{"formula": "2H-tungsten diselenide", "case": "biaxial ε∥ = +4.5%, (0001) plane", "xc": "r2SCAN+rVV10", "theoretical E_gap [eV]": 0.5, "experiment": "unstrained WSe2 (2H, P63/mmc): band gap 1.2 eV"}
{"formula": "MnGa", "sg": "Cmcm", "xc": "DFT-PBEsol", "DOS within ~0.2 eV of EF [states/eV per atom]": 0.543, "average band velocity magnitude at EF [10⁵ m/s]": 3.598, "DOS spin polarization near EF [%]": -7.38, "max. atomic spin moment ms [Bohr magnetons]": 2.530}
{"formula": "Rb2KNbO4", "sg": "I-42m", "xc": "TM", "average volume per atom [Å³ per atom]": 23}
{"formula": "P3S3O2", "sg": "I4/mmm", "xc": "MACE-MPA-0+D3(BJ) (machine-learned potential)", "E_f [eV atom⁻¹]": -0.2}
{"formula": "Ga4P3Sb", "sg": "P3m1", "xc": "DFT-PBEsol", "lowest zone-center optical phonon frequency (negative if imaginary) [cm^-1]": 41.35}
{"formula": "TiNiSi4", "sg": "R-3m", "case": "[11-20] axis strained uniaxially by -0.75%", "xc": "DFT (LDA)", "DOS within ~0.2 eV of EF [states/eV per atom]": 0.357, "energy relative to the unstrained structure [meV atom⁻¹]": 0.419, "uniaxial stress (+ tensile, − compressive) [GPa]": -1.280}
{"formula": "BaPdZn2Sn", "sg": "Imm2", "case": "external pressure of 2 GPa", "xc": "DFT-HSE06", "DOS within ~0.2 eV of EF [states/eV per atom]": 0.278}
{"formula": "BeZnGe2As4", "sg": "I-4", "case": "+1% uniaxial strain along [110]", "xc": "PBEsol+D3", "theoretical E_gap [eV]": 0.5}